DFT results

In4Bi2Se9 (P-1, triclinic) was studied in MACE-MPA-0+D3(BJ) (machine-learned potential) (remark: without LO-TO splitting), where its maximum zone-center phonon frequency (no LO-TO splitting) equals 188 cm-1. ordered BeS0.5Te0.5 (I-42d, tetragonal) was studied in MACE-MPA-0 (machine-learned potential) (remark: without LO-TO splitting), where its maximum zone-center phonon frequency (no LO-TO splitting) equals 507 cm-1. BNH2 (P43212) (at 1 GPa) was studied in HSE06+D3(BJ) (remark: without LO-TO splitting), where its maximum zone-center phonon frequency (no LO-TO splitting) equals 3647 cm-1. In experiments on BNH2 (P43212) at ambient pressure, the highest zone-centre phonon is 3442 cm⁻¹ (105 K, ATR infrared spectroscopy). Within MACE-MPA-0 (machine-learned potential), Al6NP4As (P3m1, trigonal) (remark: without LO-TO splitting) is found to have a maximum zone-center phonon frequency (no LO-TO splitting) of 680 cm-1. Within PET-OMat-S (machine-learned potential), AuNiS2 (P2/c, monoclinic) (remark: without LO-TO splitting) is found to have a maximum zone-center phonon frequency (no LO-TO splitting) of 365 cm-1. MgSnF6 (P312) was studied in DFT-PBEsol (remark: without LO-TO splitting), where its maximum zone-center phonon frequency (no LO-TO splitting) equals 585 cm-1. La2Zn5Al3 (P-4m2) was studied in DFT-PBEsol (remark: without LO-TO splitting), where its maximum zone-center phonon frequency (no LO-TO splitting) equals 335 cm-1. ordered GaSe0.5S0.5 (R3m, rhombohedral) (-1% biaxial strain in the (0001) plane) was studied in PET-OMat-S+D3(BJ) (machine-learned potential) (remark: without LO-TO splitting), where its maximum zone-center phonon frequency (no LO-TO splitting) equals 335 cm-1. When unstrained GaSe0.5S0.5 (alloy, layered hexagonal, P63/mmc) is measured, the highest zone-centre phonon is 340 cm⁻¹ (Raman spectroscopy). Sr2AsCl (R-3m) was studied in DFT-PBEsol (remark: without LO-TO splitting), where its maximum zone-center phonon frequency (no LO-TO splitting) equals 165 cm-1. Within PET-OMat-S (machine-learned potential), Ca2Cu3AlGe4 (P-4m2, tetragonal) (remark: without LO-TO splitting) is found to have a maximum zone-center phonon frequency (no LO-TO splitting) of 306 cm-1. BaMgGa4 (P6/mmm, hexagonal) was studied in PET-OMAD-S (machine-learned potential) (remark: without LO-TO splitting), where its maximum zone-center phonon frequency (no LO-TO splitting) equals 189 cm-1. Within DFT-PBEsol, Ti8NiCd3 (P4/mmm, tetragonal) (remark: without LO-TO splitting) is found to have a maximum zone-center phonon frequency (no LO-TO splitting) of 299 cm-1. YIrAl (P-62m, hexagonal) was studied in DFT (r2SCAN) (remark: without LO-TO splitting), where its maximum zone-center phonon frequency (no LO-TO splitting) equals 315 cm-1. Within DFT-PBEsol, Pt6CdAl (P4/mmm, tetragonal) (remark: without LO-TO splitting) is found to have a maximum zone-center phonon frequency (no LO-TO splitting) of 254 cm-1. Pt5CuP (P4/mmm) was studied in PET-MAD-S 1.6 (machine-learned potential) (remark: without LO-TO splitting), where its maximum zone-center phonon frequency (no LO-TO splitting) equals 328 cm-1. Within PET-MAD-S 1.6 (machine-learned potential), SbAlPAs (I41md, tetragonal) (remark: without LO-TO splitting) is found to have a maximum zone-center phonon frequency (no LO-TO splitting) of 259 cm-1.